| Formula | Space group | System | experiment | Method | Result |
|---|---|---|---|---|---|
| Ba2Ni3S5 | Cmmm | - | - | MACE-MPA-0 (machine-learned potential) | mean atomic volume 23.1 Å³/atom |
| Al6As5Sb | C222 | - | - | DFT (PBEsol) | CBM effective mass 0.20 mₑ |
| Ca2 Ge1 O4 | Pbam, no. 55 | constrained to the Ca2SnO4 lattice | - | r2SCAN meta-GGA | average distance from each atom to its closest neighbor 2.073 angstrom; avg. NN distance at the Ge site (6 neighbors) 2.019 angstrom |
| Al1 Li1 O2 | P4_12_12, no. 92 | - | volume 10.52 Å³/atom (diffraction) | PET-MAD-S 1.6 (machine-learned potential) | mean atomic volume 10.4 Å³/atom |
| Sr2AlNbO6 | Fm-3m | +2% biaxial strain in the (001) plane | - | r2SCAN meta-GGA | calculated E_g (direct) 3.317 eV |
| Ir1 O4 Ru1 | Cmmm, no. 65 | - | - | revTPSS | density of states within about 0.4 eV of the Fermi energy 0.480 states/eV per atom |
| B1 P1 | P6_3/mmc, no. 194 | - | B1 P1 (F-43m): volume 11.77 Å³/atom (diffraction) | DFT-LDA | mean atomic volume 9.9 Å³/atom |
| As1 Pd5 Zn1 | P4/mmm, no. 123 | - | - | HSE06 hybrid DFT | minimum optical phonon frequency ω_min at the Γ point (imaginary modes negative) 82.38 1/cm |